Calculated properties

K2AuCuSe2 (space group C2/m) by DFT (r2SCAN) => calculated density 4.400 g/cm3, average nearest-neighbor distance 2.653 Å, cell parameter a 14.94 Å, lattice constant b 4.840 Å, c-axis lattice parameter 5.187 Å, angle between the a and c axes of the conventional cell 91.11 degrees
Pb6ZnSTe6 (space group R3m) by hybrid DFT (HSE06) (remark: doubtful: the cells may differ in a second way, such as a distortion that only some of them made, so their differences needn't come from the stated change; without LO-TO splitting) => ω_max(Γ) 195 cm^-1
InAl2P2As (space group Imm2) by DFT (r2SCAN) => atomic volume 22.8 A^3/atom
Ga2AlNSb2 (space group Imm2) by PET-OMat-S (machine-learned potential) (remark: without LO-TO splitting) => ω_max(Γ) 495 cm^-1
Sr2TaNbO7 (space group Cm) by DFT (r2SCAN) (remark: without LO-TO splitting) => ω_max(Γ) 879 cm^-1
ordered Hg0.25Zn0.75S (space group R3m) by DFT-PBEsol (remark: doubtful) => lattice contribution to the c-axis thermal conductivity at room temperature 1.244 W/(m·K)
CdHfSb (space group P4/nmm), in the ZnHfSb lattice by PET-OMat-S (machine-learned potential) (remark: without LO-TO splitting) => ω_max(Γ) 203 cm^-1
Cs2AgInCl6 double perovskite by hybrid DFT (HSE06) => atomic volume 29.8 A^3/atom [expt.: volume = 28.68 Å³/atom (213 K, diffraction)]